Computed values

According to r²SCAN+U, perovskite HoVO3 has a largest phonon frequency in the Brillouin zone of 701 cm-1, a first moment of the normalized phonon density of states of 348 cm-1, a Debye temperature from the first moment of the phonon density of states of 668 K, a widest phononic band gap of 82 cm-1, an energy of zero-point lattice vibrations of 64.8 meV per atom and a constant-volume specific heat (Cv, 298 K) of 0.366 J/g·K.

At the r²SCAN level, La3Ni4Ga2 in C2/m shows a largest phonon frequency in the Brillouin zone of 252 cm-1, a first moment of the normalized phonon density of states of 121 cm-1, a Debye temperature from the first moment of the phonon density of states of 232 K, a widest phononic band gap of 26 cm-1, an energy of zero-point lattice vibrations of 22.5 meV per atom and a constant-volume specific heat (Cv, 298 K) of 0.274 J/g·K.

According to r²SCAN+rVV10, GaRhSe3 in Pnma has a largest phonon frequency in the Brillouin zone of 296 cm-1, a highest LO phonon frequency at Γ of 296 cm-1, a first moment of the normalized phonon density of states of 176 cm-1, a Debye temperature from the first moment of the phonon density of states of 337 K, a widest phononic band gap of 9 cm-1 and an energy of zero-point lattice vibrations of 32.7 meV per atom.

According to r²SCAN, AgCrTiS4 in I212121 (remark: may be too low, without LO-TO splitting) has a largest phonon frequency in the Brillouin zone of 393 cm-1.

At the r²SCAN+U level, SrCrSi4O10 in P4/ncc shows a largest phonon frequency in the Brillouin zone of 1283 cm-1, a first moment of the normalized phonon density of states of 494 cm-1, a Debye temperature from the first moment of the phonon density of states of 947 K, a widest phononic band gap of 200 cm-1, an energy of zero-point lattice vibrations of 91.9 meV per atom and a constant-volume specific heat (Cv, 298 K) of 0.628 J/g·K.

At the r²SCAN level, lithium potassium sulfate in P31c shows a largest phonon frequency in the Brillouin zone of 1202 cm-1, a highest LO phonon frequency at Γ of 1202 cm-1, a first moment of the normalized phonon density of states of 457 cm-1, a Debye temperature from the first moment of the phonon density of states of 876 K, a widest phononic band gap of 359 cm-1 and an energy of zero-point lattice vibrations of 84.9 meV per atom.

According to r²SCAN, YNiGe2 in Cmcm has a largest phonon frequency in the Brillouin zone of 292 cm-1, a first moment of the normalized phonon density of states of 165 cm-1, a Debye temperature from the first moment of the phonon density of states of 316 K, a widest phononic band gap of 10 cm-1, an energy of zero-point lattice vibrations of 30.7 meV per atom and a constant-volume specific heat (Cv, 298 K) of 0.321 J/g·K.

According to r²SCAN, Zn2Sc2O5 in R3m has a largest phonon frequency in the Brillouin zone of 796 cm-1, a highest LO phonon frequency at Γ of 779 cm-1, a first moment of the normalized phonon density of states of 338 cm-1, a Debye temperature from the first moment of the phonon density of states of 647 K, a widest phononic band gap of 0 cm-1 and an energy of zero-point lattice vibrations of 62.8 meV per atom.

At the r²SCAN level, 10H-zinc sulfide in P63mc shows a largest phonon frequency in the Brillouin zone of 342 cm-1, a first moment of the normalized phonon density of states of 214 cm-1, a Debye temperature from the first moment of the phonon density of states of 411 K, a widest phononic band gap of 64 cm-1, an energy of zero-point lattice vibrations of 39.8 meV per atom and a constant-volume specific heat (Cv, 298 K) of 0.461 J/g·K. Experimentally, ZnS (cubic, F-43m) has a Debye temperature of 315 K (300 K).

According to r²SCAN, NaCaVO4 in Cmcm has a largest phonon frequency in the Brillouin zone of 960 cm-1, a highest LO phonon frequency at Γ of 960 cm-1, a first moment of the normalized phonon density of states of 355 cm-1, a Debye temperature from the first moment of the phonon density of states of 682 K, a widest phononic band gap of 296 cm-1 and an energy of zero-point lattice vibrations of 66.1 meV per atom.

At the r²SCAN level, YAg2ScO4 in P-3m1 shows a largest phonon frequency in the Brillouin zone of 665 cm-1, a highest LO phonon frequency at Γ of 665 cm-1, a first moment of the normalized phonon density of states of 290 cm-1, a Debye temperature from the first moment of the phonon density of states of 555 K, a widest phononic band gap of 0 cm-1 and an energy of zero-point lattice vibrations of 53.8 meV per atom.

At the r²SCAN+rVV10 level, Cd4Te2SeS in I-42m shows a largest phonon frequency in the Brillouin zone of 270 cm-1, a highest LO phonon frequency at Γ of 270 cm-1, a first moment of the normalized phonon density of states of 123 cm-1, a Debye temperature from the first moment of the phonon density of states of 236 K, a widest phononic band gap of 69 cm-1 and an energy of zero-point lattice vibrations of 22.9 meV per atom.

According to r²SCAN, lithium disilicate in Ccc2 has a largest phonon frequency in the Brillouin zone of 1265 cm-1, a highest LO phonon frequency at Γ of 1265 cm-1, a first moment of the normalized phonon density of states of 516 cm-1, a Debye temperature from the first moment of the phonon density of states of 990 K, a widest phononic band gap of 124 cm-1 and an energy of zero-point lattice vibrations of 95.9 meV per atom.

According to r²SCAN, Sr3Al2P4 in C2/c has a largest phonon frequency in the Brillouin zone of 429 cm-1, a highest LO phonon frequency at Γ of 429 cm-1, a first moment of the normalized phonon density of states of 212 cm-1, a Debye temperature from the first moment of the phonon density of states of 406 K, a widest phononic band gap of 27 cm-1 and an energy of zero-point lattice vibrations of 39.4 meV per atom.

At the r²SCAN level, half-Heusler zirconium nickel tin in F-43m shows a largest phonon frequency in the Brillouin zone of 256 cm-1, a highest LO phonon frequency at Γ of 256 cm-1, a first moment of the normalized phonon density of states of 175 cm-1, a Debye temperature from the first moment of the phonon density of states of 336 K, a widest phononic band gap of 0 cm-1 and an energy of zero-point lattice vibrations of 32.6 meV per atom. Measurements on it find a Debye temperature of 398 K (from elastic constants, speeds of sound).

At the r²SCAN+rVV10 level, HgCdS2 in Pna21 shows a largest phonon frequency in the Brillouin zone of 298 cm-1, a highest LO phonon frequency at Γ of 298 cm-1, a first moment of the normalized phonon density of states of 161 cm-1, a Debye temperature from the first moment of the phonon density of states of 309 K, a widest phononic band gap of 81 cm-1 and an energy of zero-point lattice vibrations of 30.0 meV per atom.

At the r²SCAN level, GaTi4N3 in P63/mmc (remark: may be too low, without LO-TO splitting) shows a largest phonon frequency in the Brillouin zone of 626 cm-1.

At the r²SCAN level, Nb3Se4 in P63/m shows a largest phonon frequency in the Brillouin zone of 296 cm-1, a first moment of the normalized phonon density of states of 179 cm-1, a Debye temperature from the first moment of the phonon density of states of 343 K, a widest phononic band gap of 0 cm-1, an energy of zero-point lattice vibrations of 33.2 meV per atom and a constant-volume specific heat (Cv, 298 K) of 0.274 J/g·K.

According to r²SCAN+rVV10, AgScTe2 in P-3m1 has a largest phonon frequency in the Brillouin zone of 252 cm-1, a highest LO phonon frequency at Γ of 251 cm-1, a first moment of the normalized phonon density of states of 110 cm-1, a Debye temperature from the first moment of the phonon density of states of 210 K, a widest phononic band gap of 15 cm-1 and an energy of zero-point lattice vibrations of 20.4 meV per atom.

At the r²SCAN level, Mg4P6ON12 in I-43m shows a largest phonon frequency in the Brillouin zone of 1178 cm-1, a highest LO phonon frequency at Γ of 1178 cm-1, a first moment of the normalized phonon density of states of 579 cm-1, a Debye temperature from the first moment of the phonon density of states of 1112 K, a widest phononic band gap of 33 cm-1 and an energy of zero-point lattice vibrations of 107.8 meV per atom.

According to r²SCAN+rVV10, AgAlP2Se6 in C2 has a largest phonon frequency in the Brillouin zone of 482 cm-1, a first moment of the normalized phonon density of states of 189 cm-1, a Debye temperature from the first moment of the phonon density of states of 363 K, a widest phononic band gap of 58 cm-1, an energy of zero-point lattice vibrations of 35.2 meV per atom and a constant-volume specific heat (Cv, 298 K) of 0.339 J/g·K.

According to r²SCAN, Hf4CN3 in R-3m has a largest phonon frequency in the Brillouin zone of 665 cm-1, a first moment of the normalized phonon density of states of 329 cm-1, a Debye temperature from the first moment of the phonon density of states of 630 K, a widest phononic band gap of 246 cm-1, an energy of zero-point lattice vibrations of 61.1 meV per atom and a constant-volume specific heat (Cv, 298 K) of 0.204 J/g·K.

According to r²SCAN, SrNb8O14 in Pbam has a largest phonon frequency in the Brillouin zone of 760 cm-1, a highest LO phonon frequency at Γ of 760 cm-1, a first moment of the normalized phonon density of states of 350 cm-1, a Debye temperature from the first moment of the phonon density of states of 671 K, a widest phononic band gap of 22 cm-1 and an energy of zero-point lattice vibrations of 65.0 meV per atom.

According to r²SCAN+U, AgNiFeF6 in P-31c has a largest phonon frequency in the Brillouin zone of 526 cm-1, a highest LO phonon frequency at Γ of 526 cm-1, a first moment of the normalized phonon density of states of 260 cm-1, a Debye temperature from the first moment of the phonon density of states of 499 K, a widest phononic band gap of 30 cm-1 and an energy of zero-point lattice vibrations of 48.3 meV per atom.